First-principles data

DFT-PBEsol run on tetragonal Zn₂GeO₄ in I4̄2d finished: volume = 12.0 Å³/atom; vs measured: Zn2GeO4 (R-3): volume 13.41 Å³/atom (diffraction)
PET-OMat-S+D3(BJ) (machine-learned potential) run on orthorhombic SnZrTe₄ in Cmc2₁ finished: volume = 30.2 Å³/atom